Computed values

PBE run on Ag3Pd2 (space group P-3m1, no. 164) (remark: doubtful) finished: electronic density of states near the Fermi level (within about 0.2 eV) = 0.366 states/eV per atom
PBEsol run on δ-H2Ti (space group Fm-3m, no. 225), +2% biaxial strain in the (001) plane, other dimensions held finished: electronic density of states near the Fermi level (within about 0.2 eV) = 0.572 states/eV per atom, average Fermi velocity = 1.915 10⁵ m/s, direction-averaged Drude plasma frequency = 2.836 eV, ab-plane unscreened plasma frequency = 2.878 eV, Drude plasma energy ħω_p along the c axis = 2.750 eV, product of resistivity and electron mean free path, averaged over directions = 11.83 10⁻¹⁶ Ω m²
r²SCAN run on B2 RuZr (space group Pm-3m, no. 221) finished: electronic density of states near the Fermi level (within about 0.2 eV) = 0.255 states/eV per atom, average Fermi velocity = 7.451 10⁵ m/s
MS2 run on AuGeLi2 (space group F-43m, no. 216) finished: electronic density of states near the Fermi level (within about 0.2 eV) = 0.251 states/eV per atom, average Fermi velocity = 9.960 10⁵ m/s
WC run on Ir3Nb (space group Pm-3m, no. 221) finished: electronic density of states near the Fermi level (within about 0.2 eV) = 0.391 states/eV per atom, average Fermi velocity = 6.110 10⁵ m/s
r²SCAN run on NRuW (space group P4/nmm, no. 129) finished: electronic density of states near the Fermi level (within about 0.2 eV) = 0.651 states/eV per atom, direction-averaged Drude plasma frequency = 5.939 eV, ab-plane unscreened plasma frequency = 6.816 eV, Drude plasma energy ħω_p along the c axis = 3.592 eV, product of resistivity and electron mean free path, averaged over directions = 7.620 10⁻¹⁶ Ω m², ρ_0λ within the basal plane = 5.915 10⁻¹⁶ Ω m²
r²SCAN run on rock-salt HfN (space group Fm-3m, no. 225), +1.2% biaxial strain in the (110) plane finished: electronic density of states near the Fermi level (within about 0.2 eV) = 0.302 states/eV per atom, average Fermi velocity = 10.86 10⁵ m/s, direction-averaged Drude plasma frequency = 9.188 eV, product of resistivity and electron mean free path, averaged over directions = 6.680 10⁻¹⁶ Ω m², elastic strain energy = 5.538 meV per atom, average in-plane stress (tensile positive) = 6.160 GPa [measured: HfN (Fm-3m): plasma energy = 8.01 eV (film, 295 K, Drude-Lorentz fit to published optical spectra)]
LAK run on MoNb (space group Pm-3m, no. 221) finished: electronic density of states near the Fermi level (within about 0.2 eV) = 0.628 states/eV per atom, average Fermi velocity = 7.737 10⁵ m/s
PBEsol run on B2 MgSc finished: electronic density of states near the Fermi level (within about 0.2 eV) = 1.219 states/eV per atom, average Fermi velocity = 3.091 10⁵ m/s, G_Hill = 30.03 GPa, Young's modulus (Voigt–Reuss–Hill average) = 75.58 GPa, c11 = 67.20 GPa, c12 = 44.58 GPa
LDA run on C2NTaZr2 (space group P3m1, no. 156), on the lattice of HfZr2C2N finished: electronic density of states near the Fermi level (within about 0.2 eV) = 0.306 states/eV per atom
PBEsol run on tetragonal CsO2 finished: electronic density of states near the Fermi level (within about 0.2 eV) = 2.086 states/eV per atom, average Fermi velocity = 0.989 10⁵ m/s, direction-averaged Drude plasma frequency = 1.893 eV, ab-plane unscreened plasma frequency = 1.459 eV, Drude plasma energy ħω_p along the c axis = 2.548 eV, product of resistivity and electron mean free path, averaged over directions = 14.05 10⁻¹⁶ Ω m²
r²SCAN run on rock-salt CZr (space group Fm-3m, no. 225), +1.5% uniaxial strain along [110] finished: electronic density of states near the Fermi level (within about 0.2 eV) = 0.133 states/eV per atom, direction-averaged Drude plasma frequency = 3.268 eV, product of resistivity and electron mean free path, averaged over directions = 31.26 10⁻¹⁶ Ω m², elastic strain energy = 3.643 meV per atom, axial stress under uniaxial loading (tensile positive) = 5.930 GPa
PBEsol run on RbO2 (space group I4/mmm) finished: electronic density of states near the Fermi level (within about 0.2 eV) = 1.840 states/eV per atom, average Fermi velocity = 1.084 10⁵ m/s, G_Hill = 7.50 GPa, Young's modulus (Voigt–Reuss–Hill average) = 20.51 GPa, c11 = 37.83 GPa, c12 = 28.64 GPa
PBEsol run on fluorite-type PtSn2, +3% uniaxial strain along [111] finished: electronic density of states near the Fermi level (within about 0.2 eV) = 0.356 states/eV per atom, average Fermi velocity = 8.528 10⁵ m/s, direction-averaged Drude plasma frequency = 5.872 eV, ab-plane unscreened plasma frequency = 5.838 eV, Drude plasma energy ħω_p along the c axis = 5.941 eV, product of resistivity and electron mean free path, averaged over directions = 13.64 10⁻¹⁶ Ω m²
PBE run on Nb4Ru2CN (space group P-3m1) finished: electronic density of states near the Fermi level (within about 0.2 eV) = 0.704 states/eV per atom
LDA run on C15 CaIr2, on the lattice of YIr2 finished: electronic density of states near the Fermi level (within about 0.2 eV) = 0.967 states/eV per atom
WC run on WC-type MoP, at 4 GPa finished: electronic density of states near the Fermi level (within about 0.2 eV) = 0.373 states/eV per atom, average Fermi velocity = 6.426 10⁵ m/s
LDA run on B2 RuSi finished: electronic density of states near the Fermi level (within about 0.2 eV) = 0.144 states/eV per atom, G_Hill = 121.0 GPa, Young's modulus (Voigt–Reuss–Hill average) = 318.1 GPa, c11 = 552.4 GPa, c12 = 153.2 GPa, c44 = 85.45 GPa
PW91 run on hexagonal close-packed Zn, +3% biaxial strain in the (11-20) plane finished: electronic density of states near the Fermi level (within about 0.2 eV) = 0.217 states/eV per atom, average Fermi velocity = 13.54 10⁵ m/s, direction-averaged Drude plasma frequency = 9.060 eV, product of resistivity and electron mean free path, averaged over directions = 9.175 10⁻¹⁶ Ω m² [measured: unstrained Zn (P63/mmc): plasma energy = 10 eV]
PBE run on CMoTi (space group P3m1, no. 156) finished: electronic density of states near the Fermi level (within about 0.2 eV) = 0.635 states/eV per atom, average Fermi velocity = 2.035 10⁵ m/s
PBE run on Cu3Ni (space group Pm-3m, no. 221), on the lattice of PtCu3 (remark: doubtful) finished: electronic density of states near the Fermi level (within about 0.2 eV) = 0.621 states/eV per atom, average Fermi velocity = 3.755 10⁵ m/s
PBEsol run on Ti4CN3 (space group P4/mmm) finished: electronic density of states near the Fermi level (within about 0.2 eV) = 0.380 states/eV per atom, G_Hill = 208.1 GPa, Young's modulus (Voigt–Reuss–Hill average) = 504.6 GPa, c11 = 556.0 GPa, c12 = 198.3 GPa, c13 = 124.2 GPa
PBEsol run on TiHfCN (space group P4/mmm) finished: electronic density of states near the Fermi level (within about 0.2 eV) = 0.283 states/eV per atom, average Fermi velocity = 6.882 10⁵ m/s, G_Hill = 200.7 GPa, Young's modulus (Voigt–Reuss–Hill average) = 483.3 GPa, c11 = 551.8 GPa, c12 = 183.8 GPa
PBE run on OsO2 (space group P42/mnm), at 15 GPa finished: electronic density of states near the Fermi level (within about 0.2 eV) = 0.431 states/eV per atom